Computed values

Bi₂ScS₄Cl in C2/m (at 1.5 GPa) was studied in HSE06 hybrid DFT, where its V/N equals 23 Å³/atom.
PtNi₆AgAl₈ in Cmmm was studied in PET-OMat-S (machine-learned potential), where its V/N equals 13 Å³/atom.
Within HSE06+D3, C2N4O4Se3 in C2/c is found to have a calculated band-gap energy of 2.0 eV.
Within DFT (PBEsol), orthorhombic inverse perovskite Sr₃SiO (+4.5% shear strain between [010] and [001]) (remark: doubtful: the gap is so narrow that the bands may be inverted) is found to have an effective mass of electrons of 0.12 m_0.
RuPt₂AgCu₄ in R3̄m (+0.5% biaxial strain in the (11-20) plane) was studied in DFT (PBEsol), where its lattice constant c equals 20.69 Å, its density equals 13.34 g cm⁻³, its ⟨dNN⟩ equals 2.559 Å, its shortest bond length from Pt to its first coordination sphere equals 2.540 Å, its largest Pt–ligand distance in the first coordination shell equals 3.022 Å and its strain perpendicular to the (112̄0) plane equals -0.429 %.
Within DFT (PBEsol), Rb2Ag2HfS4 in C222 is found to have a V/N of 26 Å³/atom.
In experiments on unstrained PdGe (orthorhombic MnP-type, Pnma), the Debye temperature is 299 K (ceramic, calorimetric, low-temperature specific heat fit below 6 K). PdGe in Cmcm (on the lattice of PdSb) was studied in PET-MAD-S 1.6 (machine-learned potential), where its Voigt–Reuss–Hill shear modulus equals 23.49 GPa, its Young's modulus E in the Hill approximation equals 59.68 GPa, its isotropic Poisson ratio (VRH) equals 0.270, its longitudinal wave speed cL in a polycrystal equals 3.232 km s⁻¹, its vt (polycrystal) equals 1.814 km s⁻¹ and its θD from elastic constants equals 218.4 K.
BAl3P2As2 in Cmm2 was studied in PET-MAD-S 1.6 (machine-learned potential), where its E_form equals -0.4 eV/atom.
CuSn2O3 in P4mm (on the lattice of CdSn2O3) was studied in rev-vdW-DF2, where its ⟨dNN⟩ equals 2.133 Å and its mean distance d_avg of the 4 nearest atoms from the Cu site equals 1.994 Å.
Within MEAM (force field), Mn₁₃Fe₃ in Amm2 (remark: without LO-TO splitting) is found to have a top zone-centre optical mode of 232 cm^-1.
Within r2SCAN meta-GGA, LaYO₃ in R3̄ (R-3 order with 50% unlike pairs) is found to have an E_form of -3.8 eV/atom.
La₄RhLi₃ in Pmm2 was studied in r2SCAN meta-GGA, where its bulk modulus B equals 24 GPa.
Within r2SCAN+rVV10, MgPb₃S₂Se₂ in R3̄m is found to have a directionally averaged hole effective mass (harmonic mean) of 0.212 m_0.
Within PET-OMat-S+D3(BJ) (machine-learned potential), C₆H₂F₄ in P2₁/c (at 6 GPa) (remark: without LO-TO splitting) is found to have a top zone-centre optical mode of 3269 cm^-1.
Within MACE-MPA-0 (machine-learned potential), InCo₅S₈ in C2/m is found to have a V/N of 16 Å³/atom.
TiSnS2Se2 in P-3m1 was studied in rVV10, where its lowest optical-branch frequency at the BZ center (negative for an imaginary mode) equals -64.09 cm^-1.